Simulation summary

Ni2GaSi in P4/mmm by r²SCAN => a-axis length 2.787 Å, c 5.870 Å, density 7.837 g cm⁻³, nearest-neighbor distance averaged over all atoms 2.411 Å
nitrogen (N) in #15, external pressure of 4 GPa by rVV10 => calculated band gap Eg 6.47 eV [measured: N2 (Pa-3): optical gap = 8.5 eV (film, 6 K, VUV absorption)]
Ta4AlW5 in P4/mmm, +1% biaxial strain in the (001) plane by r²SCAN (remark: without LO-TO splitting) => maximum zone-center phonon frequency (no LO-TO splitting) 345 cm^-1
wurtzite cadmium oxide in #186 by SOGGA (remark: without LO-TO splitting) => maximum zone-center phonon frequency (no LO-TO splitting) 431 cm^-1 [measured: CdO (rocksalt, Fm-3m): highest zone-centre phonon = 262 cm⁻¹ (infrared measurements)]